First-principles data

Compound & Space group & System & Theory & Remark & Theoretical band-gap energy [eV] & experiment \\
\hline
BeCdSe2 & #33 & - & TASK & - & 3.32 & - \\
Sr2Mn2SnO8 & #12 & (110) facet, 10.4 Å film & HSE06 & - & 2.81 & - \\
LaMnO3 & #167 & - & HISS & - & 0.00 & LaMnO3 (perovskite, Pnma): band gap = 1.1 eV \\
Mn & P63/mmc & (0001) surface, 9.9 Å film & HSE06 & - & 0.00 & bulk Mn (β, P4132): band gap = 0 eV (metallic, no gap) \\
Sc6RuGa2 & #189 & (10-10) facet, 6.6 Å film & HSE12 & - & 0.00 & - \\
ZnO & #87 & - & GW (G0W0 from PBEsol) & - & 2.64 & ZnO (P63mc): band gap = 3.4 eV (0 K) \\
La6Ru6Zn2Cd & Immm & - & r²SCAN & - & 0.00 & - \\
Cd2OSe & #36 & - & r²SCAN & - & 0.00 & - \\
ordered In0.8Al0.2P0.6Sb0.4 & #44 & - & GW (G0W0 from r2SCAN) & - & 0.73 & - \\
Hg6TeSSe4 & #8 & - & SOGGA & - & 0.00 & - \\
ordered Na0.25Li0.75CaTlSn & #215 & - & HSE06 & - & 0.26 & - \\
Ni2AuZn & Pmmn & (100) surface, 10.6 Å film & r²SCAN & - & 0.00 & - \\
Nb4N5 & I4/m & (100) surface, 3.4 Å film & HISS+SOC & - & 0.00 & - \\
ordered In0.25Al0.75As0.75Sb0.25 & #156 & (11-20) facet, 6.2 Å film & HSE06 & - & 1.36 & - \\
YTi2Co3 & #123 & (110) facet, 6.3 Å film & HSE06 & - & 0.00 & - \\
MoNi2Si2 & #127 & - & r²SCAN & - & 0.00 & - \\
Nb5S2 & #139 & - & PBEsol & - & 0.00 & - \\
ErSeI & Pmmn & sheet, 1 layer & r2SCAN+D3(BJ) & not the ground state; doubtful: the cells may be in different spin or electronic states, so their differences needn't come from the stated change & 1.00 & - \\
CaLa2Pd & #62 & (110) facet, 9.0 Å film & r2SCAN-L & - & 0.00 & - \\
Sr2AsI & - & (11-20) thin film, about 9 Å thick (on the ordered crystal's own axes) & rev-vdW-DF2 & - & 0.96 & - \\
LiCrGe2O6 & #15 & (010) facet, 8.5 Å film & r2SCAN+rVV10 & - & 1.42 & - \\
NbSn2 & I4/mmm & - & HSE06 & - & 0.00 & NbSn2 (Fddd): band gap = 0 eV (a metal, no gap) \\
ordered In0.5Ga0.5As0.5Sb0.5 & #17 & - & optPBE-vdW & - & 0.00 & - \\
V4MnAl & #123 & - & HSE06 & - & 0.00 & - \\
Sb2InS4Cl & #2 & - & HSE06 & - & 1.89 & Sb2InS4Cl (C2/m): band gap = 1.8 eV (UV-vis diffuse reflectance) \\
NaO2Cl & #15 & (100) facet, 11.6 Å film & r²SCAN & - & 3.13 & - \\
Au6Ag5Ge & Immm & (001) surface, 12.2 Å film & HSE06 & - & 0.00 & - \\
SrCuInS3 & P21/m & (010) surface, 7.8 Å film & TASK & - & 2.41 & - \\
KGaS2 & Pna21 & - & HSE06 & - & 3.87 & - \\
TiW3N4 & #44 & (100) facet, 7.1 Å film & r2SCAN+D3(BJ) & - & 0.00 & - \\
TiCu2 & Cmcm & (100) surface, 15.7 Å film & HSE06 & - & 0.00 & - \\
V12Ge3As & #202 & - & rMS-RPBEl & - & 0.00 & - \\